Simulation summary

ZrTiZnGa in I-4m2, no. 119 by DFT-r2SCAN => lattice parameter a 4.178 Å, c-axis length 7.752 Å, density ρ 6.731 g/cm^3, avg. NN distance r_NN 2.849 Å
Mn2CoSn in F-43m, no. 216, (111)-plane biaxial strain: -2% by DFT-r2SCAN => atomic volume 14.6 Å³/atom
Mg3PCl3 in Pm-3m, no. 221 by SCAN0 => calculated bandgap energy 4.34 eV
Mo4ZnC2P in P-6m2, no. 187, in the Nb4ZnC2P lattice by DFT-PBEsol => electron-phonon resistivity at 300 K 74.6 μΩ cm
Heusler MnIr2Al in Fm-3m, no. 225 by vdW-DF2 => wavenumber of the lowest-lying optical phonon at the Brillouin zone centre (negative if imaginary) 132.1 cm^-1
SrZrSi2O7 in Cmcm, no. 63 by DFT-HSE06 => calculated bandgap energy 6.40 eV
Sr3AlO in Pm-3m, no. 221 by SevenNet-0 (machine-learned potential) => wavenumber of the lowest-lying optical phonon at the Brillouin zone centre (negative if imaginary) 77.74 cm^-1
ZrAgGa2 in P4/mmm, no. 123 by PBEsol+SOC (remark: doubtful) => average Fermi velocity 6.227 10⁵ m/s
W2OF8 in C2/m, +3.6% biaxial strain in the (001) plane by r2SCAN+rVV10 (remark: without LO-TO splitting) => highest optical phonon frequency at Γ 861 cm^-1
GaAl3N3As in Pm, no. 6, -0.8% uniaxial strain parallel to [100] by DFT-r2SCAN => calculated bandgap energy 0.00 eV
AuInI4 in I-4, no. 82 by DFT-HSE06 => E_form -0.53 eV/atom
GaAlS2Se in Cm, no. 8, (100)-plane biaxial strain: +0.5% by HSE12 => calculated direct band gap 3.450 eV, ΔE vs. the undeformed cell 0.319 meV/atom, average in-plane normal stress (+ tensile, − compressive) 0.436 GPa
BaCu4As2 in Cmmm, no. 65, (100)-plane biaxial strain: +1.2% by DFT-r2SCAN => maximum first-shell bond length around barium 3.796 Å, perpendicular strain ε_⊥ along the (100) normal -0.729 %
CuSiAsS in R3m, no. 160 by B3PW91 => calculated bandgap energy 1.43 eV
OsPdAs in F-43m by optB86b-vdW (remark: without LO-TO splitting) => highest optical phonon frequency at Γ 238 cm^-1
YLaAl4 in F-43m, no. 216, in the YScAl4 lattice by DFT-PBEsol => avg. NN distance r_NN 2.869 Å, average nearest-neighbor distance at the 16-coordinate La site 3.217 Å
K2MnCl4Br2 in I4/mmm, no. 139 by DFT-HSE06 => atomic volume 28.3 Å³/atom
In2Al3N5 in R3m, +2% biaxial strain in the (0001) plane, other dimensions held by DFT-PBEsol (remark: doubtful) => static k value 11.2
WN2 in P-6m2, no. 187, (10-10)-plane biaxial strain: +2.4% by PET-OMAD-S (machine-learned potential) => atomic volume 9.7 Å³/atom; vs measured: unstrained WN2 (R-3m): volume 13.18 Å³/atom (diffraction)
Cd4MnSe2Te3 in Imm2, no. 44 by DFT-r2SCAN (remark: not the ground state) => atomic volume 31.9 Å³/atom
Sc5GaN6 in P2/m, no. 10 by DFT-HSE06 => E_form -1.73 eV/atom
CdZn6S7 in R3m, no. 160 by PET-OMAD-S (machine-learned potential) (remark: without LO-TO splitting) => highest optical phonon frequency at Γ 349 cm^-1
Na3LiB2F10 in C2/m by DFT-r2SCAN => atomic volume 12.4 Å³/atom
ordered In0.6Al0.4As0.2Sb0.8 in R3m, no. 160, -1.5% (0001) biaxial strain, out-of-plane dimension fixed by DFT-r2SCAN (remark: without LO-TO splitting) => highest optical phonon frequency at Γ 359 cm^-1
ilmenite-type ZnSiO3 by DFT-PBEsol (remark: without LO-TO splitting) => highest optical phonon frequency at Γ 767 cm^-1
ordered Mg0.75Zn0.25O in C2/m, no. 12, at 1.5 GPa by DFT-r2SCAN => average κ_L at 300 K 16.29 W/m·K, orientation-averaged phonon thermal conductivity at 300 K for isotopically pure material 17.06 W/m·K
Sc2Zr3Zn2 in R3m, no. 160 by DFT-HSE06 (remark: doubtful: the average over energy may be far from the value at the Fermi level itself, and can even change the other way) => density of states within about 0.2 eV of the Fermi energy 0.298 states/eV per atom
FeC2N2S2 in C2/m, no. 12, -0.75% uniaxial strain parallel to [100] by HISS (remark: not the ground state) => net spin moment 0.57 μ_B/atom
CaZn2S2Te in P3m1, no. 156 by DFT-PBEsol => m_h* (harmonic average over directions) 0.268 m₀, C11 74.46 GPa, C12 39.32 GPa, C13 35.82 GPa, C33 93.65 GPa
MnMoN2 in P6_3/mmc, no. 194 by optPBE-vdW (remark: not the ground state) => net spin moment 1.23 μ_B/atom
CaAl2S4 in R-3m, no. 166, strained +4.5% in shear between [1-100] and [0001] by vdW-DF3-opt2 => wavenumber of the lowest-lying optical phonon at the Brillouin zone centre (negative if imaginary) 52.14 cm^-1
hexagonal Mn3Ge by HISS => net spin moment 3.29 μ_B/atom; vs measured: Mn3Ge (D0_22, I4/mmm): saturation moment per atom 0.23 μB (298 K, composition Mn3.4Ge)